DFT results

[DFT (r2SCAN)] orthorhombic Al9Co2Sc3 (space group Immm, #71): volume = 16.3 Å³ per atom
[DFT (r2SCAN)] orthorhombic Al6Co5 (space group Immm, #71): volume = 12.2 Å³ per atom
[r2SCAN+rVV10] orthorhombic ZrAsTe (space group Immm, #71): volume = 23.8 Å³ per atom
[hybrid DFT (HSE06)] K2NiF4-type potassium tetrafluorocobaltate(II): volume = 15.7 Å³ per atom
[DFT (r2SCAN)] CoPb2 (space group I4/mcm), no spin: volume = 20.6 Å³ per atom
[DFT (r2SCAN)] monoclinic Cd2MgTe3 (space group Cc, #9): volume = 34.7 Å³ per atom
[DFT (r2SCAN)] Nd3CoP2 (space group Pnma): volume = 22.4 Å³ per atom
[DFT (r2SCAN)] V3Mo2B6 (space group Cmmm): volume = 9.1 Å³ per atom
[DFT (r2SCAN)] SrAl4O7 (space group C2/c): volume = 13.1 Å³ per atom; vs expt.: volume = 13.03 Å³/atom (diffraction)
[r2SCANh] orthorhombic Ca4Ge3O10 (space group Cmce, #64): volume = 11.7 Å³ per atom
[DFT (r2SCAN)] Nb3AlC (space group Cmcm): volume = 15.1 Å³ per atom
[r2SCAN+U] rhombohedral RhNiF6 (space group R-3, #148): volume = 11.9 Å³ per atom
[rev-vdW-DF2] α-germanium monoselenide (space group Pnma, #62), spin-restricted: volume = 23.5 Å³ per atom; vs expt.: GeSe (Pnma): volume = 22.57 Å³/atom (diffraction)
[r2SCAN+U] monoclinic MnMoO4 (manganese molybdate) (space group C2/c, #15): volume = 14.3 Å³ per atom; vs expt.: MnMoO4 (C2/m): volume = 14.23 Å³/atom (diffraction)
[DFT (r2SCAN)] hexagonal AuLuGe (space group P63mc, #186): volume = 19.9 Å³ per atom; vs expt.: volume = 19.68 Å³/atom (diffraction)
[DFT (r2SCAN)] Sr3Fe2O5 (space group Immm): volume = 14.4 Å³ per atom